{"compound": "GaAs–AlAs alloy (32% AlAs) doped with Mg to 10^18.85 cm⁻³ and grown at 900 °C at anion share 0.5", "method": "VASP (PBEsol with hybrid band edges)", "log10 of the hole concentration in cm⁻³": 18.78, "acceptor level E_A [eV]": 0.0323, "compensating charge density (log10 of the value in cm⁻³)": 17.68, "dopant chemical potential relative to saturation [eV]": 0.0402}
{"compound": "tungsten monoboride (WB)", "space_group": "I4_1/amd", "method": "r²SCAN", "atomic volume [Å³/atom]": 14.6}
{"compound": "2H-PbI2", "space_group": "P-3m1", "method": "rev-vdW-DF2", "net magnetic moment μ [μB per atom]": 0.00}
{"compound": "EuNi2Ga3", "space_group": "Cmcm", "system": "(100) surface", "method": "RPBE", "RPBE energy of CH4 fragments coadsorbed on neighboring sites [eV]": 0.68}
{"compound": "Ir7Al", "space_group": "Cmmm", "method": "r²SCAN", "density [g/cm³]": 20.18, "cohesive energy [eV/atom]": 6.90, "N(E_F) [per eV per atom]": 0.628}
{"compound": "MoS2:Nb ([Nb] = 10^20.7 cm⁻³, growth temperature 700 °C, anion share 0.6)", "method": "VASP (PBEsol with hybrid band edges)", "log10 of the hole concentration in cm⁻³": 20.70, "acceptor level E_A [eV]": 0.177, "dopant chemical potential relative to saturation [eV]": 0.440}
{"compound": "YCuTe2", "space_group": "P3m1", "method": "r²SCAN+rVV10", "atomic volume [Å³/atom]": 27.8}
{"compound": "AlN doped to 10^16.1 cm⁻³ with magnesium, grown at 1100 °C in 10^0 bar of hydrogen with the anion chemical potential a fraction 1 of the way from the anion-poor to the anion-rich limit, and subsequently annealed at 600 °C", "method": "HSE (33% exact exchange)", "remark": "hydrogen from H2 or its compound with the anion, whichever gives it the lower chemical potential", "acceptor level E_A [eV]": 0.908}
{"compound": "AlSnTaO6", "space_group": "P4_2nm", "system": "ion: Mn4+", "method": "a hybrid's calculation of manganese's light (HSE06 ΔSCF on r²SCAN+U's structure, scaled to measurement)", "photon energy of the ²E_g → ⁴A_2g line of tetravalent manganese [eV]": 1.84}
{"compound": "GdBrCl2", "space_group": "C2/m", "method": "r²SCAN+rVV10", "exfoliation energy (E_exf) [meV/Å²]": 9.6}
{"compound": "Ta2CdC", "space_group": "P6_3/mmc", "method": "r²SCAN+rVV10", "density [g/cm³]": 13.19, "cohesive energy [eV/atom]": 6.84, "N(E_F) [per eV per atom]": 0.247}
{"compound": "GaP doped to 10^17.5 cm⁻³ with beryllium and grown at 1000 °C in 10^−2 bar of hydrogen with the anion chemical potential a fraction 0.7 of the way from the anion-poor to the anion-rich limit", "method": "HSE (33% exact exchange) defect energies in mass action", "log10 of the hole concentration in cm⁻³": 17.45, "dopant chemical potential relative to saturation [eV]": -0.729}